Simulation summary

A 2D slab of As2Sb2SeS3Te2 was studied in HSE06 (remark: doubtful), where its E_vac − E_CBM equals 4.77 eV. ordered Mg0.5Zn0.5O (P-4m2) (strained +1.8% in shear between [100] and [001]) was studied in HSE06@PBE, where its theoretical minimum direct band gap equals 3.854 eV. As measured, Mg0.5Zn0.5O (alloy, P63mc) has a band gap of 4.5 eV (film). Within SevenNet-l3i5 (machine-learned potential), ScCu2AlO4 (P-3m1) is found to have a wavenumber of the lowest-lying optical phonon at the Brillouin zone centre (negative if imaginary) of 61.19 1/cm. Within PBEsol, TaMo (Cmmm) is found to have a cell volume per atom of 16.4 Å3/atom. A sheet of SnGeS2 (-1.5% uniaxial strain in its plane, at right angles to a shortest lattice vector) was studied in PBE, where its theoretical E_gap equals 1.02 eV. Within PBE, rock-salt HfN is found to have a ΔE_f of -1.68 eV atom⁻¹. Experimentally, HfN (Fm-3m) has a formation enthalpy of -88.2 kcal/mol (B1, 298 K). Ti2Si3C5 (R3m) was studied in MACE-MPA-0 (machine-learned potential) (remark: without LO-TO splitting), where its highest Γ-point phonon frequency equals 763 1/cm. Within PBEsol, AlInNSb (R3m) (ε_[1-100] = -1.5%, uniaxial) is found to have a theoretical E_gap of 0.00 eV. Within r2SCAN+D3(BJ), CuLi2As (Fm-3m) (remark: without LO-TO splitting) is found to have a highest Γ-point phonon frequency of 412 1/cm. ordered GaSb0.75As0.25 (P3m1) was studied in PBE, where its average DOS within approximately ±0.2 eV of the Fermi level equals 0.037 states/eV per atom. PbLaLiP2 (Pmmm) ((001) plane strained biaxially by -0.75%) was studied in PET-OMat-S (machine-learned potential), where its elastic strain energy equals 1.084 meV per atom and its mean in-plane stress (negative in compression) equals -1.034 GPa. GaAlIn2O6 (R3) (under 6 GPa) was studied in PBEsol, where its effective mass of electrons equals 0.24 m_0. Within MACE-MPA-0 (machine-learned potential), SnZrBa2O6 (P4/mmm) is found to have a Voigt–Reuss–Hill shear modulus of 82.98 GPa, an aggregate Young's modulus Y (VRH) of 207.5 GPa, an elastic tensor component C11 of 250.3 GPa, an elastic tensor component C12 of 91.18 GPa, an elastic tensor component C13 of 77.96 GPa and an elastic tensor component C33 of 251.9 GPa. ZnNiLa2Sb4 (P-4m2) (under 4 GPa) was studied in PBE, where its average DOS within approximately ±0.2 eV of the Fermi level equals 0.315 states/eV per atom. Within MACE-MPA-0 (machine-learned potential), Al2Ni2CoNb (Amm2) (remark: doubtful: it relaxed to a cell whose proportions differ from the given one's by over 8%) is found to have a ΔE_f of -0.38 eV atom⁻¹. Within PBE+D3(BJ), Ag2PNS4 (Cm) (-0.8% biaxial strain in the (001) plane) is found to have a theoretical E_gap of 0.00 eV.